{"compound": "monoclinic In2SeS2", "space_group": "Cm, #8", "method": "r2SCAN+rVV10", "atomic volume [A^3/atom]": 23.6}
{"compound": "trigonal Fe2Co9Ru", "space_group": "P-3m1, #164", "method": "DFT (r2SCAN)", "atomic volume [A^3/atom]": 11.4}
{"compound": "Heusler Cu2TiIn", "method": "DFT (r2SCAN)", "atomic volume [A^3/atom]": 14.9, "expt.": "volume = 15.05 Å³/atom (diffraction)"}
{"compound": "triclinic La3Bi5Sc7IrO24", "space_group": "P1, #1", "method": "DFT (r2SCAN)", "atomic volume [A^3/atom]": 13.1}
{"compound": "ScSb3Se6", "space_group": "P21/c", "method": "r2SCAN+rVV10", "atomic volume [A^3/atom]": 27.5}
{"compound": "Ti3Ga2N2", "space_group": "P-3m1", "method": "DFT (r2SCAN)", "atomic volume [A^3/atom]": 12.8}
{"compound": "Ca16Hf15TeO48", "space_group": "P-1", "method": "DFT (PBEsol)", "atomic volume [A^3/atom]": 12.6}
{"compound": "kesterite Cu2ZnSiTe4", "method": "hybrid DFT (HSE06)", "atomic volume [A^3/atom]": 26.9}
{"compound": "CsPr3CTe3", "space_group": "P63/m", "method": "r2SCAN+rVV10", "atomic volume [A^3/atom]": 34.7}
{"compound": "monoclinic Na3Cd2TaO6", "space_group": "C2/m, #12", "method": "r2SCAN+rVV10", "atomic volume [A^3/atom]": 12.3}
{"compound": "monoclinic Ta5Mo3AsSe15", "space_group": "Cm, #8", "method": "r2SCAN+rVV10", "atomic volume [A^3/atom]": 21.5}
{"compound": "trigonal CsTh2As2P", "space_group": "P-3m1, #164", "method": "r2SCAN+rVV10", "atomic volume [A^3/atom]": 31.9}
{"compound": "Li11Sr4Ca4CuP4N16", "space_group": "P1", "method": "hybrid DFT (HSE06)", "atomic volume [A^3/atom]": 12.2}
{"compound": "monoclinic K19BaO(CN2)8F3", "space_group": "C2, #5", "method": "r2SCAN+rVV10", "atomic volume [A^3/atom]": 17.9}
{"compound": "tetragonal VO(AsO4)", "space_group": "P4/n, #85", "method": "DFT (r2SCAN)", "atomic volume [A^3/atom]": 12.3, "expt.": "VO(AsO4) (P21/c): volume = 11.92 Å³/atom (298 K, diffraction)"}
{"compound": "trigonal SrSi4O9", "space_group": "P321, #150", "method": "DFT (r2SCAN)", "atomic volume [A^3/atom]": 11.2}
{"compound": "tetragonal CsMg4P3", "space_group": "P4/mmm, #123", "method": "DFT (r2SCAN)", "atomic volume [A^3/atom]": 25.3}
{"compound": "monoclinic Mn3Pd6Pb", "space_group": "C2/m, #12", "method": "DFT (r2SCAN)", "atomic volume [A^3/atom]": 15.7}
{"compound": "Ba13LaAcSn13O42", "space_group": "P1", "method": "DFT (PBEsol)", "atomic volume [A^3/atom]": 14.4}
{"compound": "NiPd4", "space_group": "I4/m", "method": "DFT (r2SCAN)", "atomic volume [A^3/atom]": 14.3}
{"compound": "rhombohedral LaZnAsO", "space_group": "R-3m, #166", "method": "hybrid DFT (HSE06)", "atomic volume [A^3/atom]": 19.5}
{"compound": "tetragonal CsHf2Ge2As2", "space_group": "I4/mmm, #139", "method": "r2SCAN+rVV10", "atomic volume [A^3/atom]": 22.6}
{"compound": "tetragonal BaTi8NbGa26AlO5", "space_group": "I4mm, #107", "method": "DFT (r2SCAN)", "atomic volume [A^3/atom]": 14.8}
{"compound": "monoclinic Ni4Pt5", "space_group": "C2/m, #12", "method": "DFT (r2SCAN)", "atomic volume [A^3/atom]": 13.4}